We ran DFT (r2SCAN) on YBi3O4Se2 [Amm2] (+1% biaxial strain in the (001) plane, other dimensions held) (remark: without LO-TO splitting) and found that its highest Γ-point phonon frequency is 510 cm⁻¹.
We ran r2SCAN+SOC on AuMoTi₂ [P4/mmm, tetragonal] and found that its cell volume per atom is 16.2 Å3/atom.
When ordered In₀.₂₅Ga₀.₅Al₀.₂₅P [P4̄m2, tetragonal] is calculated with revM06, the calculated band gap E_g is 3.38 eV.
We ran DFT (r2SCAN) on AgKN₂S₆ [R3m, rhombohedral] and found that its formation enthalpy is 0.29 eV atom⁻¹.
We ran hybrid DFT (HSE06) on ordered PbGe₀.₅Sn₀.₅ [R3̄m, rhombohedral] and found that its wavenumber of the lowest-lying optical phonon at the Brillouin zone centre (negative if imaginary) is 22.92 cm⁻¹.
When Mg2YCu2 [I4/mmm] is calculated with hybrid DFT (HSE06), the calculated band gap E_g is 0.00 eV.
When MgAl2Se4 [Cccm] is calculated with hybrid DFT (HSE06), the formation enthalpy is -0.99 eV atom⁻¹.
We ran DFT (r2SCAN) on CrB-type YGe (+1.6% biaxial strain in the (001) plane, other dimensions held) and found that its wavenumber of the lowest-lying optical phonon at the Brillouin zone centre (negative if imaginary) is 103.0 cm⁻¹.
We ran DFT (r2SCAN) on CaSr5As4 [P-3m1] and found that its electron effective mass is 0.52 mₑ.
When FeGeO₃ [Pmma, orthorhombic] is calculated with r2SCAN+rVV10 (remark: doubtful: two programs disagree under rVV10), the cell volume per atom is 11.5 Å3/atom. In the lab, FeGeO3 (C2/c) shows a volume of 11.36 Å³/atom (diffraction).
When HgLiAgSiTe₄ [I4̄, tetragonal] is calculated with SevenNet-l3i5 (machine-learned potential), the formation enthalpy is -0.31 eV atom⁻¹.
When Al₂Sr₃O₆ [I4/mmm, tetragonal] is calculated with DFT (r2SCAN), the calculated band gap E_g is 2.59 eV. As measured, Al2Sr3O6 (Pa-3) has a band gap of 6.3 eV.
When ZnCaPN [P4/nmm, tetragonal] is calculated with DFT (r2SCAN), the DOS near E_F (about ±0.2 eV) is 0.136 states/eV per atom.
We ran hybrid DFT (HSE06) on Cd3ZnO4 [P-43m] (+1% biaxial strain in the (110) plane) and found that its wavenumber of the lowest-lying optical phonon at the Brillouin zone centre (negative if imaginary) is 83.81 cm⁻¹.
When Sn2PtSe6 [P-31m] is calculated with r2SCAN+rVV10, the formation enthalpy is -0.47 eV atom⁻¹.
When AsFCl2 [Cm] (at 6 GPa) is calculated with r2SCAN+D3(BJ), the wavenumber of the lowest-lying optical phonon at the Brillouin zone centre (negative if imaginary) is 97.08 cm⁻¹.